[DFT (PBEsol)] K₂NbCl₂Br₄ (C2/m, #12), at 0.5 GPa: calculated Eg = 0.0 eV
[HSE06 hybrid DFT] KCdCrBr6 (P312): calculated Eg = 3.3 eV
[HSE06 hybrid DFT] Sr₂ZrAu₃Sb₄ (P4̄m2, #115): calculated Eg = 0.0 eV
[r2SCAN+D3(BJ)] C₁₆H₁₁BrO (P2₁/c, #14), at 1.5 GPa: calculated Eg = 1.9 eV
[HSEsol] Ag₂Cu₇ (Immm, #71): calculated Eg = 0.0 eV
[HSE06 hybrid DFT] ZrVO₄ (P2/c, #13), spins alternating (001) planes: calculated Eg = 2.7 eV
[vdW-DF-cx] W₂IrPtNi₂ (P4mm, #99): calculated Eg = 0.0 eV
[PBEsol+DMFT] Fe₂Pd₃Ni₃ (Pmmm, #47): calculated Eg = 0.0 eV
[MS0] C₃H₆N₈ (P1̄, #2): calculated Eg = 4.6 eV
[GW (G₀W₀@PBEsol)] CaCdC₂O₆ (R3̄, #148): calculated Eg = 5.9 eV
[HSE06 hybrid DFT] ordered ZrSi₁.₂₅Ge₀.₇₅ (Cm, #8): calculated Eg = 0.0 eV
[HSE06 hybrid DFT] Cs₃Rb₂CuBiSb (R3m, #160), at 2 GPa: calculated Eg = 1.7 eV
[HSE06 hybrid DFT] Cd₂Sn₂HgTe₅ (P1̄, #2), P-1 order with 56% unlike pairs: calculated Eg = 0.0 eV
[HSE06 hybrid DFT] W₂RuNi (P4/mmm, #123): calculated Eg = 0.0 eV
[TM] MgCd₂ZnSe₄ (P1, #1): calculated Eg = 1.4 eV
[DD-RSH-CAM] Tl₂MgBr₂Cl₂ (I4/mmm, #139): calculated Eg = 5.5 eV
[DFT-LDA] alpha-cristobalite germanium dioxide (P4₁2₁2, #92): calculated Eg = 3.5 eV [expt.: GeO2 (rutile, P42/mnm): band gap = 4.68 eV (10 K, optical absorption)]
[HSE06 hybrid DFT] Mg₂NiAl (P6₃/mmc, #194), -1.5% uniaxial strain along [1-100]: calculated Eg = 0.0 eV
[r2SCAN meta-GGA] Sr₂Ca₃Ir₂ (C2/m, #12): calculated Eg = 0.0 eV
[GW (G₀W₀@r2SCAN)] C₂BrNO (P1̄, #2), on the lattice of C2ClNO: calculated Eg = 5.8 eV
[evGW0@r2SCAN] NaLiMoO₄ (I4̄, #82): calculated Eg = 7.9 eV
[DD-r2SCANH] MgHF (I4₁md, #109): calculated Eg = 8.4 eV
[DFT (PBEsol)] TiPt₃Al₅ (Imm2, #44): calculated Eg = 0.0 eV
[DFT (PBEsol)] AlTa3C4 (C2/m): calculated Eg = 0.0 eV
[HSE06 hybrid DFT] Ni₂CuSn (Fm3̄m, #225): calculated Eg = 0.0 eV
[r2SCAN meta-GGA] LaTaN₂O (Fmmm, #69), +0.5% biaxial strain in the (100) plane: calculated Eg = 1.0 eV [expt.: unstrained LaTaN2O (phase not stated): optical gap = 2.0 eV (powder, diffuse reflectance onset)]
[HSE06 hybrid DFT] InGaAl8As4P6 (Pm): calculated Eg = 2.1 eV
[r2SCAN meta-GGA] RbAuF₄ (rubidium tetrafluoroaurate) (P4/mmm, #123), on the lattice of CsAuF4: calculated Eg = 0.0 eV
[HSE06 hybrid DFT] KV2S2O (P4/mmm), +1.6% biaxial strain in the (001) plane: calculated Eg = 0.0 eV
[HSE06+D3] Kr (P63/mmc): calculated Eg = 8.6 eV [expt.: Kr (solid, Fm-3m): band gap = 11.6 eV (single crystal)]
[HSE06 hybrid DFT] Hf3C2 (P-3m1): calculated Eg = 0.0 eV
[CAM-B3LYP] Cu2P2O7 (P21/c): calculated Eg = 6.8 eV